r²SCAN run on GaIrS3 (#36) finished: electronic permittivity by r2SCAN = 8.69
r²SCAN run on NaTaO3 (#70) finished: volume = 13.1 Å³ per atom; vs lab value: NaTaO3 (Pnma): volume = 12.54 Å³/atom (diffraction)